With HSE06, we obtain for Pd2CuAl3 (101) [P4/mmm] (8.6 Å thick film) (remark: doubtful) a work function of 4.44 eV. With HSE06, we obtain for the Ga_Zn defect in Mg2ZnSb2 [P3m1] (1 out of 9) a calculated gap between filled and empty levels of 0.000 eV. Calculations on Sr3NiAu [C2/m] with PBEsol yield an energy of formation of -0.28 eV per atom. Calculations on Sc2IrO6 (001) [P42/mnm] (9.3 Å thick film) with r2SCAN yield a mean distance to the nearest neighbour of 1.939 Å, a distance between the film's outermost nuclei of 7.514 Å and a shortest distance between two atoms of 1.882 Å. Calculations on a thin film exposing the (010) face of VHf3NbC5 (slab thickness of about 9 Å, indexed in the ordered cell, Nb atoms nearest the surface replaced with Ti) with HSE06 yield a work function of 3.97 eV. With r2SCAN, we obtain for the neutral V_Sr defect in SrFe2P4 [I4/mmm] (28-site supercell) a mean outward shift of the defect site's first shell of neighbours of -0.075 Å and a largest shift of a host atom of 0.082 Å. Calculations on the neutral O_i defect in Ti6Ga2O [Fm-3m] (36-atom supercell, referenced to the pure elements) with r2SCAN yield a defect formation energy of -3.10 eV. Calculations on MnSb2O6 [P-31m] with PBEsol yield a largest spin moment on one atom of 4.354 μB. In experiments on MnSb2O6 (P321), the ordered moment is 4.12 μB (for Mn, 6 K, neutron powder diffraction). With PET-OMat-S (machine-learned potential), we obtain for Sr4PbS5 (110) [I4/m] (6.7 Å thick film) a surface energy of 0.63 J/m². Calculations on Ag8Al3Ga3 [Pm] with PBEsol yield a volume of 16.4 Å³ per atom. Calculations on Ca4IrPt [C2/c] with r2SCAN yield a volume of 26.8 Å³ per atom. With r2SCAN, we obtain for 2H-YCuO2 [P63/mmc] a volume of 15.3 Å³ per atom. Calculations on Sc4Ni8Pt8Zn3Au [Fmm2] with HSE06 yield a density of states within about 0.4 eV of the Fermi level of 0.396 states/eV per atom. With HSE06, we obtain for the neutral Se_Si defect in ThSiSe [I4/mmm] (30-atom supercell, referenced to the pure elements) (remark: doubtful: it includes the strain energy of another functional's geometry) a defect formation energy of -1.60 eV. Calculations on Si substituting for B in KBO2 [R-3c] (1 in 12) with PBEsol yield a net spin moment of the cell of 1 μB and a largest spin moment on one atom of 0.051 μB. With MACE-MPA-0 (machine-learned potential), we obtain for TiNbPd14 [Cmmm] an energy of formation of -0.32 eV per atom.